DFT results

With HSE, we obtain for chalcopyrite MgSiAs₂ a calculated band gap of 1.78 eV. When it is measured, the band gap is 1.83 eV.
Calculations on VMnRuRh (F-43m) with r²SCAN yield a largest atomic moment of 3.82 μB, a magnetisation of 1.05 T, a size of the spin polarisation at Fermi level of 2 % and a lead of parallel spins over the best other order of 45 meV per magnetic atom.
Calculations on CaPo (Fm-3m) (temperature: 300, bands: hse06, carriers: electrons, doping: 19) with AMSET without the carriers' screening of phonons (r2SCAN's bands fitted to HSE06's, with spin-orbit coupling) yield a mobility of electrons at 300 K by AMSET of 66 cm²/(V s), a mobility of electrons at 300 K by AMSET along the second-best axis of 66 cm²/(V s), a share of polar phonons in the pure crystal's scattering of electrons at 300 K of 98 %, a rate at which polar phonons scatter electrons in the pure crystal at 300 K of 76.8 per ps, a mobility with 10¹⁹ electrons per cm³ at 300 K by AMSET of 50 cm²/(V s) and a conductivity with 10¹⁹ electrons per cm³ at 300 K by AMSET of 80 S/cm.
With r²SCAN, we obtain for Al₆Ni₅O₁₄ (P2/m, monoclinic) an energy of formation of -2.43 eV/atom.
With HSEsol, we obtain for AlWAs (Fdd2, orthorhombic) a volume of 14.5 Å³/atom.
With r²SCAN, we obtain for the Cu₂NdBS₄(11-21) surface (P3₁21, trigonal) a surface energy of 0.65 J/m2.
With r2SCAN+rVV10, we obtain for TaMgLiO₃ (Cm, monoclinic) an energy of formation of -2.51 eV/atom.
Calculations on Tc₃Re₂Mo₃ (R32, rhombohedral) with r²SCAN yield a shear modulus of 114 GPa and a Young's modulus of 305 GPa.
With r2SCAN+D4, we obtain for TeSe (P3₂21, trigonal) a shear modulus of 12 GPa and a Young's modulus of 29 GPa.
With r2SCAN+rVV10, we obtain for the GaLiGe₆(12-30) surface (P6₁, hexagonal) an ionization energy of 4.36 eV.
With phonons at Γ and the response to a field (r2SCAN), we obtain for PaCoGe (Pnma) a static permittivity, as AMSET was given it of 62.7 and a polar phonon's effective energy of 22 meV.
Calculations on Sc₂CuAsS₂ (R3m, rhombohedral) with HSEsol yield a net moment of 0.00 μB/atom.
With r2SCAN+rVV10, we obtain for NiHg4As4P6 (F-43m) a shear modulus of 40 GPa and a Young's modulus of 103 GPa.
With r²SCAN, we obtain for the MgNaBr₃(010) surface (Pnma, orthorhombic) a surface energy of 0.20 J/m2.
Calculations on Al₂ZnSiN₄ (P-42m, tetragonal) with r²SCAN yield a shear modulus of 130 GPa and a Young's modulus of 324 GPa.
With r2SCAN+rVV10, we obtain for As2SeS2 (C2/m) a shear modulus of 17 GPa and a Young's modulus of 41 GPa.